PET-OMat-S (machine-learned potential) gives B11 TiAu (P4/nmm, #129) (+2% biaxial strain in the (001) plane, other dimensions held) a strain energy of 11.71 meV atom⁻¹ and an avg. in-plane stress (+ = tension) of 5.259 GPa.
PET-OMAD-S (machine-learned potential) gives ordered Ga₀.₂Al₀.₈P₀.₂As₀.₈ (R3m, #160) (+1.12% shear strain between [1-100] and [11-20]) a strain energy of 0.355 meV atom⁻¹ and a shear stress of 0.458 GPa.
In the lab, unstrained Cu3PSe4 (Pmn21) shows a band gap of 1.35 eV (optical band gap). evGW0@r²SCAN gives enargite-type Cu₃PSe₄ (+3% uniaxial strain along [100]) (remark: doubtful: the result may owe much to the strain of another method's geometry) a theoretical Eg of 0.6 eV.
DFT-PBEsol predicts that Sr2Zn3Al (P-6m2) has a near-Fermi-level density of states (DOS, window half-width ≈ 0.2 eV) of 0.656 states/eV per atom.